Calculated properties

LuCdAsSe (P3m1), (01-12) surface; r²SCAN+rVV10; surface energy σ: 0.66 J m-2
Nb$_{3}$Sb (221) surface (Pm$\bar{3}$n, no. 223); r2SCAN meta-GGA; work function: 3.82 eV
RuV(BO$_{3}$)$_{2}$ (R$\bar{3}$, no. 148), point defect Va$_{O}$ (q = 0); r2SCAN meta-GGA; total magnetic moment change ΔM upon vacancy formation: 0.00 Bohr magnetons
K2Zn3H8 (P21/c); r2SCAN meta-GGA; theoretical energy band gap: 3.99 eV
NaLiBi$_{2}$O$_{6}$ (P2$_{1}$/c, no. 14); HSE06 hybrid DFT; theoretical min. direct gap: 1.36 eV; bandgap calculated with spin–orbit coupling (SOC): 1.39 eV; theoretical density: 7.26 g/cc; energy above the lowest-energy combination of other phases: 78 meV per atom
Hf$_{5}$NbC$_{6}$ (10$\bar{1}$2) surface (P3$_{1}$12, no. 151); r2SCAN meta-GGA; surface energy σ: 3.23 J m-2
BiGeSe$_{2}$I (0001) surface (R3m, no. 160); r²SCAN+D4; surface energy σ: 0.10 J m-2
Ti$_{7}$C$_{6}$ (R$\bar{3}$m, no. 166), dilute Cu solute; r2SCAN meta-GGA; lattice volume change per dissolved copper atom: -3.1 Å³; ΔH$_{sol}$(saturation) − ΔH$_{sol}$(elemental reference): 0.00 eV
LiRaBiTe3 (Cmcm); r²SCAN+rVV10; total magnetic moment per atom: 0.00 μ_B/atom
Zn (R-3m); r²SCAN+rVV10; contribution of {0001} to the surface area of the equilibrium crystal shape (ECS): 35 %
K$_{7}$BiTe$_{2}$ (Immm, no. 71); HSE06 hybrid DFT; theoretical min. direct gap: 0.79 eV; bandgap calculated with spin–orbit coupling (SOC): 0.55 eV
NiTe$_{3}$ (P2/m, no. 10); r²SCAN+rVV10; theoretical density: 7.44 g/cc; atomization energy per atom: 3.24 eV/atom; DOS(E$_{F}$): 0.494 per eV per atom
Sc$_{2}$MgMn$_{2}$Ni$_{2}$Cu$_{2}$Sb$_{5}$ (R3m, no. 160); r2SCAN meta-GGA; E$_{f}$: -0.53 eV/atom
bixbyite Al$_{2}$O$_{3}$; r2SCAN meta-GGA; average volume per atom: 8.8 Å³/atom [measured: Al2O3 (R-3c): volume = 8.47 Å³/atom (diffraction)]
Sc$_{3}$Ge$_{2}$Te (Pmmn, no. 59); r²SCAN+rVV10, with faces that a learned potential relaxed and DFT didn't; 5 nm particle formation energy from slabs optimized with a machine learning potential rather than DFT: -0.936 eV/atom
NaCa3TaO6 (R-3c); r2SCAN meta-GGA; E$_{f}$: -3.07 eV/atom
Sm$_{3}$Ru$_{4}$Ge$_{13}$ (Pm$\bar{3}$n, no. 223); r2SCAN meta-GGA; theoretical density: 8.07 g/cc; energy above the lowest-energy combination of other phases: 70 meV per atom; DOS(E$_{F}$): 0.36 per eV per atom
Mn$_{2}$Co$_{3}$Ge (11$\bar{2}$0) surface (P$\bar{3}$m1, no. 164); r2SCAN meta-GGA; work function: 4.49 eV
W3NiGa2C (Fd-3m), (100) surface, no spin; r2SCAN meta-GGA; work function: 4.11 eV
Na$_{6}$MgAl$_{4}$SnO$_{12}$ (C2, no. 5); r2SCAN meta-GGA; theoretical density: 4.01 g/cc; atomization energy per atom: 5.05 eV/atom
B2 TlBr; r²SCAN+rVV10; theoretical energy band gap: 2.17 eV [measured: band gap = 2.68 eV (CsCl type, indirect)]
Mg$_{2}$Cu$_{3}$Si (P6$_{3}$/mmc, no. 194); r2SCAN meta-GGA; theoretical density: 5.29 g/cc; energy above the lowest-energy combination of other phases: -74 meV per atom; atomization energy per atom: 3.54 eV/atom; DOS(E$_{F}$): 0.21 per eV per atom
AlGe$_{2}$AsO$_{8}$ (C2/c, no. 15); G₀W₀@r²SCAN (with r²SCAN's spin-orbit coupling added); theoretical smallest direct gap from G0W0 with spin-orbit coupling: 4.91 eV; theoretical minimum direct gap minus fundamental gap from G0W0 with spin-orbit coupling: 0.00 eV
Sr$_{6}$Sn$_{2}$O (11$\bar{1}$) surface (P2$_{1}$/c, no. 14); r2SCAN meta-GGA (remark: may be polar); surface energy σ: 0.61 J m-2